SnC (space group No. 166) by DFT (PBE) (remark: without LO-TO splitting) => maximum zone-center phonon frequency (no LO-TO splitting) 801 cm^-1
Co$_2$MgO$_3$ (space group No. 156) by MACE-MPA-0 (machine-learned potential) (remark: without LO-TO splitting) => maximum zone-center phonon frequency (no LO-TO splitting) 529 cm^-1
Hf$_2$LaNaO$_6$ (space group No. 123) by DFT (PBEsol) (remark: without LO-TO splitting) => maximum zone-center phonon frequency (no LO-TO splitting) 786 cm^-1
Al2AsSb (space group P3m1) by LDA+SOC (remark: without LO-TO splitting) => maximum zone-center phonon frequency (no LO-TO splitting) 359 cm^-1
GeSi3 (space group Pm) by SevenNet-l3i5 (machine-learned potential) (remark: without LO-TO splitting) => maximum zone-center phonon frequency (no LO-TO splitting) 444 cm^-1; vs experiment: Si0.75Ge0.25 (diamond-type random alloy, Fd-3m): highest zone-centre phonon 502 cm⁻¹ (film, 300 K, Raman scattering)
Al$_2$TiLa$_3$O$_9$ (space group No. 123) by MACE-MPA-0 (machine-learned potential) (remark: without LO-TO splitting) => maximum zone-center phonon frequency (no LO-TO splitting) 666 cm^-1
ordered PbS$_{0.2}$Te$_{0.8}$ (space group No. 139) by GFN1-xTB (tight binding) (remark: without LO-TO splitting) => maximum zone-center phonon frequency (no LO-TO splitting) 263 cm^-1
ScRuBi$_2$O$_6$ (space group No. 146) by MACE-MPA-0 (machine-learned potential) (remark: without LO-TO splitting) => maximum zone-center phonon frequency (no LO-TO splitting) 574 cm^-1
alpha-As$_2$Te$_3$ by DFT-LDA (remark: without LO-TO splitting) => maximum zone-center phonon frequency (no LO-TO splitting) 194 cm^-1; vs experiment: highest zone-centre phonon 200 cm⁻¹ (alpha, monoclinic, powder, 300 K, Raman spectroscopy)
Pb$_4$InPdY$_2$ (space group No. 123) by PET-OMAD-S (machine-learned potential) (remark: without LO-TO splitting) => maximum zone-center phonon frequency (no LO-TO splitting) 158 cm^-1
ordered Si$_{0.5}$Ge$_{0.5}$ (space group No. 44) by DFT (PBE) (remark: without LO-TO splitting) => maximum zone-center phonon frequency (no LO-TO splitting) 471 cm^-1; vs experiment: Si0.5Ge0.5 (diamond-type random alloy, Fd-3m): highest zone-centre phonon 490 cm⁻¹ (film, 300 K, Raman scattering)
NiCl$_2$ (space group No. 164) by rev-vdW-DF2 (remark: without LO-TO splitting) => maximum zone-center phonon frequency (no LO-TO splitting) 261 cm^-1
ε-FeSi (space group No. 198) by DFT (PBE) (remark: without LO-TO splitting) => maximum zone-center phonon frequency (no LO-TO splitting) 466 cm^-1; vs experiment: highest zone-centre phonon 454 cm⁻¹ (cubic B20, single crystal, 4 K, far-infrared reflectivity)
GaP (space group P63mc), on the lattice of GaAs by DFT (r2SCAN) (remark: without LO-TO splitting) => maximum zone-center phonon frequency (no LO-TO splitting) 328 cm^-1; vs experiment: unstrained GaP (zinc blende, F-43m): highest zone-centre phonon 367 cm⁻¹ (Raman spectroscopy)
Ti$_2$YKO$_6$ (space group No. 123) by MACE-MPA-0 (machine-learned potential) (remark: without LO-TO splitting) => maximum zone-center phonon frequency (no LO-TO splitting) 793 cm^-1
LiSbTe$_2$ (space group No. 164), -2% uniaxial strain along [0001] by DFT (PBEsol) (remark: without LO-TO splitting) => maximum zone-center phonon frequency (no LO-TO splitting) 258 cm^-1
In2GaAlO6 (space group Cm) by DFT (PBEsol) (remark: without LO-TO splitting) => maximum zone-center phonon frequency (no LO-TO splitting) 741 cm^-1
Ru$_5$Lu (space group No. 191) by MACE-MPA-0 (machine-learned potential) (remark: without LO-TO splitting) => maximum zone-center phonon frequency (no LO-TO splitting) 264 cm^-1
In$_2$Ti$_4$CO (space group No. 164) by MACE-MPA-0 (machine-learned potential) (remark: without LO-TO splitting) => maximum zone-center phonon frequency (no LO-TO splitting) 520 cm^-1
Cd$_6$SeTe$_5$ (space group No. 8) by PET-MAD-S 1.6 (machine-learned potential) (remark: without LO-TO splitting) => maximum zone-center phonon frequency (no LO-TO splitting) 164 cm^-1
Al$_4$Y$_3$N$_7$ (space group No. 12) by PET-OMat-S (machine-learned potential) (remark: without LO-TO splitting) => maximum zone-center phonon frequency (no LO-TO splitting) 818 cm^-1
YGa2N3 (space group P-3m1), on the lattice of YSc2N3 by PET-MAD-S 1.6+D3(BJ) (machine-learned potential) (remark: without LO-TO splitting) => maximum zone-center phonon frequency (no LO-TO splitting) 592 cm^-1
Sc$_2$Se$_2$Te, sheet, +1.2% biaxial strain in its plane by MACE-MPA-0+D3(BJ) (machine-learned potential) (remark: without LO-TO splitting) => maximum zone-center phonon frequency (no LO-TO splitting) 276 cm^-1
LiC (space group No. 71) by MACE-MPA-0 (machine-learned potential) (remark: without LO-TO splitting) => maximum zone-center phonon frequency (no LO-TO splitting) 1764 cm^-1; vs experiment: highest zone-centre phonon 1872 cm⁻¹ (powder, Raman at room temperature)
CaGa2As2 (space group R-3m) by DFT (PBE) (remark: without LO-TO splitting) => maximum zone-center phonon frequency (no LO-TO splitting) 264 cm^-1
Ge$_5$Si$_9$ (space group No. 160) by PET-MAD-S 1.6 (machine-learned potential) (remark: without LO-TO splitting) => maximum zone-center phonon frequency (no LO-TO splitting) 492 cm^-1
diamond cubic Si (space group Fd-3m) by PET-MAD-S 1.6 (machine-learned potential) (remark: without LO-TO splitting) => maximum zone-center phonon frequency (no LO-TO splitting) 510 cm^-1; vs experiment: highest zone-centre phonon 521 cm⁻¹ (diamond, Raman scattering)
tetragonal ZrO$_2$, +3% uniaxial strain along [110] by DFT (PBEsol) (remark: without LO-TO splitting) => maximum zone-center phonon frequency (no LO-TO splitting) 632 cm^-1; vs experiment: unstrained ZrO2 (tetragonal, P42/nmc): highest zone-centre phonon 648 cm⁻¹ (powder, Raman spectroscopy)
PdK$_2$Cl$_4$ (space group No. 123), +1.5% biaxial strain in the (001) plane by PET-OMAD-S+D3(BJ) (machine-learned potential) (remark: without LO-TO splitting) => maximum zone-center phonon frequency (no LO-TO splitting) 333 cm^-1; vs experiment: unstrained PdK2Cl4 (P4/mmm): highest zone-centre phonon 336 cm⁻¹ (vibrational spectroscopy)
Bi$_4$Te$_2$Se (space group No. 166), +0.8% uniaxial strain along [1-100] by PBE+D3(BJ) (remark: without LO-TO splitting) => maximum zone-center phonon frequency (no LO-TO splitting) 139 cm^-1
InAg$_4$ (space group No. 187) by SevenNet-l3i5 (machine-learned potential) (remark: without LO-TO splitting) => maximum zone-center phonon frequency (no LO-TO splitting) 153 cm^-1
L10 NiFe (space group P4/mmm), -1.5% biaxial strain in the (100) plane by SevenNet-l3i5 (machine-learned potential) (remark: without LO-TO splitting) => maximum zone-center phonon frequency (no LO-TO splitting) 250 cm^-1